DFT results

Q: What does LDA (VWN) give for Bi2GeSe4 (R3m, no. 160)?
A: The calculated min. direct gap is 0.453 eV.

Task: estimate the PBEsol result for B19 PdTi.
Answer: volume 15 Å^3/atom
When PdTi (Pm-3m) is measured, the volume is 16.08 Å³/atom (diffraction).

Q: What does PBEsol give for ScAuAl (P-62c) (remark: doubtful: the k-mesh, or the interpolation on it, may be too coarse)?
A: The cell length a is 7.116 Å and the c-axis lattice parameter is 7.434 Å.
As measured, it has a = 7.229, c = 7.242 Å (single crystal, 295 K, single-crystal X-ray diffraction).

Q: What does GFN1-xTB (tight binding) give for SSe7W4 (Cm, no. 8)?
A: The calculated VBM–CBM gap is 1.7 eV.

Task: estimate the HSE06 result for substitutional vanadium on the Ge site (6-fold site) in titanite-type CaGe2O5 (C2/c, no. 15) (1 in 8).
Answer: calculated max. energy gap near EF 3.470 eV, calculated energy gap between occupied and unoccupied states 3.470 eV, net spin magnetic moment per cell 1 μ_B and largest on-site spin moment 0.843 μ_B

Q: What does r2SCAN+SOC give for intermetallic Fe8Pt(100) surface (I4/mmm, no. 139) (4.3 Å film)?
A: The calculated VBM–CBM gap is 0.0 eV.

Q: What does HSE06 give for substitutional O on the S site (O_S) (4-fold site) in SnZnS2 (tin zinc sulfide) (P63mc, no. 186) (6.25% O)?
A: The calculated max. energy gap near EF is 1.125 eV and the calculated energy gap between occupied and unoccupied states is 1.125 eV.

Task: estimate the HSE03 result for intermetallic FeCo4Ni7 (P-1, no. 2).
Answer: magnetic moment per atom 1.4 μB/atom